Calculated properties

With WC, we obtain for CuAu5In2 in Pmm2 (-2% biaxial strain in the (010) plane) a computed E_g of 0.00 eV.

Calculations on YGeTaO6 in P42nm (on the lattice of ScGeTaO6) with HSE06 yield a computed E_g of 4.45 eV.

With rVV10, we obtain for triclinic C28H30O2S2 in No. 2 (pressure: 4 GPa) (remark: doubtful: the cell isn't fully relaxed) a computed E_g of 0.36 eV.

Calculations on rhombohedral AgIn5SeS7 in No. 160 with r2SCAN yield a computed E_g of 0.42 eV.

Calculations on Ti2Cr2C3N in R-3m with HSE06 yield a computed E_g of 0.00 eV.

With PBEsol, we obtain for Ba2ZnS3 in Pnma (+1.6% biaxial strain in the (001) plane, other dimensions held) a computed E_g of 1.86 eV. In the lab, unstrained Ba2ZnS3 (Pnma) shows a band gap of 3.18 eV (powder, optical absorption spectrum).

With HSE06, we obtain for tetragonal BeLiNaGeSe4 in No. 82 (+0.5% [001] uniaxial strain) a computed E_g of 3.11 eV.

With HSE06, we obtain for trigonal Mn3Si2Te6 in No. 163 (remark: not the ground state) a computed E_g of 0.00 eV.

Calculations on trigonal VTiZr2S8 in No. 164 with r2SCANh (remark: doubtful: the k-points may have missed a band edge, or a crossing of bands) yield a computed E_g of 0.19 eV.

Calculations on hexagonal Ni2MgTe3 in No. 182 (+1.6% biaxial strain parallel to (0001)) with SCAN yield a computed E_g of 0.00 eV.

With HSE06@PBE, we obtain for trigonal ordered Ga0.75Al0.25N in No. 156 a computed E_g of 3.58 eV. When Ga0.75Al0.25N (alloy, P63mc) is measured, the band gap is 3.95 eV (film, 106 nm, 300 K, spectroscopic ellipsometry).

Calculations on cubic SeF6 in No. 229 (pressure: 6 GPa) with HSE06+D3 yield a computed E_g of 7.00 eV.

With r2SCAN, we obtain for Bi2Sb4SeTe8 in Cm a computed E_g of 0.47 eV.

Calculations on tetragonal Cr2Hf3C2N3 in No. 107 with revTPSS yield a computed E_g of 0.00 eV.

With PBEsol, we obtain for L10 RhTi (+3% [001] uniaxial strain) a computed E_g of 0.00 eV. In the lab, unstrained RhTi (phase not stated) shows a band gap of 0 eV (a metal, no gap).

Calculations on rhombohedral LiN3 in No. 166 with HSEsol yield a computed E_g of 4.82 eV.

Calculations on Sc4SbTeSeS in P2/m with PBEsol yield a computed E_g of 0.00 eV.

With HSE06, we obtain for trigonal Sn2MoS2Se4 in No. 156 (pressure: 1.5 GPa) a computed E_g of 0.00 eV.

Calculations on rhombohedral ZnBa2TeO6 in No. 166 with HSE06 yield a computed E_g of 3.99 eV. In experiments on it, the band gap is 3.52 eV (12-layer polytype, powder, UV-visible absorption).

With RS-DDH, we obtain for Cs4RbAuO2Se in P4/mmm a computed E_g of 3.23 eV.

Calculations on PbHgSSe in P3m1 with HSE06 yield a computed E_g of 1.17 eV.

Calculations on bromoform (CHBr3) in No. 173 with rVV10 yield a computed E_g of 3.32 eV.

With HSE06, we obtain for cubic HfSiO4 in No. 216 a computed E_g of 6.28 eV. Measurements on HfSiO4 (amorphous) find a band gap of 6.0 eV.

Calculations on rhombohedral Au4BaSb2 in No. 166 (lattice fixed to that of SrAu4Sb2) with HSE06 yield a computed E_g of 0.00 eV.